Benchmark for C6H2N10O10 (P21/c)

Volume
- calculated, r2SCAN+rVV10: 11.28 Å³/atom
- lab: 11.84 Å³/atom (150 K, diffraction)